B1 HfC by PET-OMAD-S (machine-learned potential) -> volume per atom 12.2 Å3/atom
trigonal Mg3MnZn2O6 (#156), P3m1 chemical order, 12% hetero-pairs by PBEsol -> mean density of states in a window of roughly ±0.4 eV centred on E_F 0.044 states/eV per atom, spin polarization near the Fermi level 63.35 %, maximum site-projected spin moment 3.832 μB, E_rel (reference: P3m1 ordering, 25% unlike pairs) -0.130 meV per atom
WMoS4, 2D sheet by r2SCAN+SOC -> electron affinity 4.26 eV
GeSi5C6 (P3m1) by PBE -> m_e* 0.46 mₑ
trigonal As3Ga3N4Sb2 (#156), pressure: 2 GPa by r²SCAN -> mean density of states in a window of roughly ±0.4 eV centred on E_F 0.318 states/eV per atom
rhombohedral Ga4AlP5 (#160), (0001) in-plane biaxial strain of -2.25% by GFN1-xTB (tight binding) -> E_strained − E_unstrained 11.36 meV per atom, ⟨σ_∥⟩ (tension positive) -3.779 GPa
wurtzite BAs (P63mc), -2% biaxial strain in the (0001) plane by GFN1-xTB (tight binding) -> volume per atom 12.6 Å3/atom; vs lab value: unstrained BAs (F-43m): volume = 13.63 Å³/atom (diffraction)
tetragonal ScYAlN3 (#107) by PW91 -> directionally averaged hole effective mass (harmonic mean) 0.390 mₑ